Calculated properties

SrCo(AsO4)(OH) (space group P212121); r²SCAN+U; volume: 12 Å³ per atom
Sc3OsCl3 (space group P21/m); r2SCAN; volume: 23 Å³ per atom
Sm2Mg3Zn (space group R-3m); r2SCAN; volume: 24 Å³ per atom
N1 Zr2 (space group P4$_2$/mnm, #136); r²SCAN+rVV10; volume: 16 Å³ per atom
Cs1 Se1 Te1 U1 (space group R$\bar{3}$m, #166); PBE; volume: 37 Å³ per atom
Cl4 Cr1 Na2 (space group P2$_1$/c, #14); r²SCAN+rVV10; volume: 22 Å³ per atom [measured: volume 22.69 Å³/atom (diffraction)]
I1 Sb1 Sr2 (space group R$\bar{3}$m, #166); r²SCAN+rVV10; volume: 39 Å³ per atom
Cl3 Fe1 I3 Zr1 (space group R3, #146); r²SCAN+rVV10; volume: 32 Å³ per atom